Computed values

CuNiAg₂ (P4/mmm)
functional: DFT-r2SCAN
volume: 14.0 Å³/atom

hafnium zirconate (P2₁/m)
functional: DFT-r2SCAN
remark: without LO-TO splitting
highest zone-center phonon: 705 cm-1

SrPtZnAl2 (I4mm)
functional: r2SCAN-L
volume: 20.3 Å³/atom

Ru₂YSrSi₂ (P4mm)
functional: DFT-PBEsol
bulk modulus: 61 GPa

SnInCu₂Ba (I-4m2)
functional: DFT-HSE06
volume: 24.2 Å³/atom

Heusler-type trimanganese silicide, [001] axis strained uniaxially by -3.6%
functional: DFT-PBEsol
remark: doubtful
density of states within about 0.2 eV of the Fermi level: 1.059 states/eV per atom
mean Fermi velocity: 1.734 10⁵ m/s
spin polarisation near the Fermi level: 66.42 %
largest spin moment on one atom: 2.132 μB
energy relative to the unstrained cell: 9.090 meV/atom
uniaxial stress, positive in tension: -6.992 GPa
experiment: unstrained Mn3Si (Fm-3m): ordered moment = 1.72 μB (single crystal, for Mn, single-crystal neutron diffraction)

hafnium(IV) oxide (Pmn2₁)
functional: GW (G₀W₀@LDA)
remark: doubtful: the k-points may have missed a band edge, or a crossing of bands
calculated smallest direct gap: 5.973 eV
experiment: HfO2 (phase not stated): smallest direct gap = 5.9 eV

Cd₃Sn₂S₂Te₃ (C2/m), same cell size and shape as Sn₂Ge₃S₂Te₃
functional: DFT-HSE06
density of states within about 0.2 eV of the Fermi level: 0.061 states/eV per atom

Cr₂NbC₂ (R-3m)
functional: DFT-PBEsol
lowest optical phonon at the zone centre (negative if imaginary): 147.8 cm⁻¹

In₃PdNi₂Ca₆ (Cmmm)
functional: DFT-r2SCAN
formation energy: -0.33 eV/atom

CdPb₃S₂Se₂ (R3m), [11-20] axis strained uniaxially by -1.5%
functional: r2SCANh+SOC
calculated band gap: 0.69 eV

ZnSrCs₂Br₆ (Fm-3m)
functional: DFT-PBEsol
Poisson's ratio (Hill average): 0.319
longitudinal speed of sound in a polycrystal: 2.997 km/s
transverse speed of sound in a polycrystal: 1.546 km/s
elastic Debye temperature: 158.9 K

VZr₅ (C2/m)
functional: DFT-HSE06
remark: without LO-TO splitting
highest zone-center phonon: 222 cm-1

AuCaAs (P-6m2)
functional: DFT-PBEsol
formation energy: -0.85 eV/atom

Ca₂LiPO (P4/mmm)
functional: DFT-PBEsol
bulk modulus: 72 GPa

Ru₂Mo₃Cr (R-3m), (11-20) plane strained biaxially by +1.2%
functional: DFT-r2SCAN
volume: 14.8 Å³/atom

NiFeCo₂Zr₂ (C2/m)
functional: DFT-HSE06
calculated band gap: 0.00 eV

scandium orthotantalate (C2/c)
functional: DFT-PBEsol
calculated band gap: 3.73 eV

MoHf₃CN₃ (Pm-3m)
functional: DFT-PBEsol
formation energy: -1.28 eV/atom

PbPt₃Ti₃Si₂ (Imm2)
functional: DFT-HSE06
calculated band gap: 1.48 eV

Sn₃Si₁₁ (I-4m2)
functional: DFT-r2SCAN
volume: 22.9 Å³/atom

InCdCrF₆ (P312)
functional: DFT-PBEsol
remark: without LO-TO splitting
highest zone-center phonon: 487 cm-1

Mn₄STe₃ (R3m)
functional: DFT-r2SCAN
remark: not the ground state
volume: 29.7 Å³/atom

Al₂Mn₄ScLaMg₂ (C222)
functional: DFT-PBEsol
bulk modulus: 83 GPa

zinc metasilicate (Amm2), same cell size and shape as ZnGeO₃
functional: DFT-HSE06
calculated band gap: 4.54 eV

L12 Pt3Ni (Pm-3m), +2.25% shear strain between [110] and [001]
functional: MEAM (force field)
energy relative to the unstrained cell: 1.931 meV/atom
shear stress: 1.954 GPa

delafossite CuInO2 (R-3m), -0.75% uniaxial strain along [11-20]
functional: TPSS
calculated smallest direct gap: 0.875 eV

VSrF₆ (R-3m), same cell size and shape as BaVF₆
functional: DFT-HSE06
magnetic moment: 0.12 μB/atom

WMoO₄ (P4/mmm)
functional: DFT (LDA)
remark: doubtful: a missing or small moment may come from starting with too little spin, or none
magnetic moment: 0.28 μB/atom

Mg3GeSe4 (I-42m)
functional: DFT-PBEsol
remark: without LO-TO splitting
highest zone-center phonon: 280 cm-1

AuRb₃Br₂ (Immm)
functional: DD-r2SCANH
calculated smallest direct gap: 5.324 eV

caesium hexafluoroosmate(V) (R-3), [1-100] axis strained uniaxially by -3%
functional: r2SCAN+D3(BJ)-ATM
volume: 17.1 Å³/atom